{"compound": "BaGeAs2O8", "space_group": "C2/m", "system": "neutral Ge interstitial, 36-atom cell", "method": "PBEsol+D3", "computed max. energy gap near E_F [eV]": 1.931, "computed E_LUMO − E_HOMO [eV]": 1.931}
{"compound": "cubic HfV2O7", "space_group": "Pa-3, No. 205", "method": "r2SCAN", "computed max. energy gap near E_F [eV]": 3.048, "computed E_LUMO − E_HOMO [eV]": 3.048}
{"compound": "AuGa5Te8", "space_group": "C2", "system": "neutral Te interstitial, 56-atom cell", "method": "HSEsol", "remark": "doubtful", "computed max. energy gap near E_F [eV]": 0.382, "computed E_LUMO − E_HOMO [eV]": 0.382}
{"compound": "Cd4Zn2STe5", "space_group": "Cm, No. 8", "system": "Se incorporated on the Te sublattice (site 1 of 5), 1/15 substitution", "method": "r2SCAN+rVV10", "computed max. energy gap near E_F [eV]": 1.117, "computed E_LUMO − E_HOMO [eV]": 1.117}
{"compound": "Rb2MnF5", "space_group": "P4/mmm, No. 123", "system": "neutral interstitial H atom, supercell of 32 atoms", "method": "RS-DDH", "remark": "doubtful", "computed max. energy gap near E_F [eV]": 1.802}
{"compound": "Ag2MnF5", "space_group": "C2/c, No. 15", "method": "HSE06", "computed max. energy gap near E_F [eV]": 3.808, "computed E_LUMO − E_HOMO [eV]": 3.808, "largest on-site spin moment [Bohr magnetons]": 3.465}
{"compound": "AgBC4N4", "space_group": "P-43m, No. 215", "system": "Ga incorporated on the N sublattice, 1/16 substitution", "method": "MS1", "computed max. energy gap near E_F [eV]": 2.107, "computed E_LUMO − E_HOMO [eV]": 2.107}
{"compound": "Na2H6PtO6", "space_group": "P-3, No. 147", "method": "rVV10", "computed max. energy gap near E_F [eV]": 2.398, "computed E_LUMO − E_HOMO [eV]": 2.398}
{"compound": "CsMgAgS2", "space_group": "Cmme", "system": "neutral S-on-Ag antisite, 30-atom cell", "method": "HISS", "computed max. energy gap near E_F [eV]": 2.364, "computed E_LUMO − E_HOMO [eV]": 1.370, "net spin magnetic moment per cell [Bohr magnetons]": 1, "largest on-site spin moment [Bohr magnetons]": 0.374}
{"compound": "glaserite-type Rb3NaRu2O8", "system": "neutral O monovacancy (2-fold site), supercell of 42 atoms", "method": "r2SCAN", "computed max. energy gap near E_F [eV]": 1.123, "computed E_LUMO − E_HOMO [eV]": 1.123}
{"compound": "ZnP2", "space_group": "Pna21, No. 33", "method": "DSH", "computed max. energy gap near E_F [eV]": 2.121, "computed E_LUMO − E_HOMO [eV]": 2.121, "observed": "ZnP2 (P41212): band gap 2.18 eV (single crystal, 293 K)"}
{"compound": "In6GaAlN8", "space_group": "Cm, No. 8", "system": "neutral In monovacancy (site 4 of 6), supercell of 32 atoms", "method": "HSE06", "computed max. energy gap near E_F [eV]": 0.954, "computed E_LUMO − E_HOMO [eV]": 0.954, "net spin magnetic moment per cell [Bohr magnetons]": 3, "largest on-site spin moment [Bohr magnetons]": 0.747}
{"compound": "RbTlS", "space_group": "P3m1, No. 156", "system": "Se incorporated on the S sublattice, 1/9 substitution", "method": "LDA", "computed max. energy gap near E_F [eV]": 1.345, "computed E_LUMO − E_HOMO [eV]": 1.345}
{"compound": "NbVO5", "space_group": "C2/m, No. 12", "system": "Sn incorporated on the Nb sublattice, 1/6 substitution", "method": "DD-r2SCANH", "computed max. energy gap near E_F [eV]": 4.422, "computed E_LUMO − E_HOMO [eV]": 4.422, "net spin magnetic moment per cell [Bohr magnetons]": 1, "largest on-site spin moment [Bohr magnetons]": 0.641}
{"compound": "ordered Mg0.4Cd0.6S", "space_group": "R3m, No. 160", "method": "LDA", "computed max. energy gap near E_F [eV]": 1.401, "computed E_LUMO − E_HOMO [eV]": 1.401}
{"compound": "Ga4Al2PAs5", "space_group": "R3, No. 146", "system": "Sb incorporated on the P sublattice, 1/4 substitution", "method": "DD-RSH-CAM", "computed max. energy gap near E_F [eV]": 1.722, "computed E_LUMO − E_HOMO [eV]": 1.722}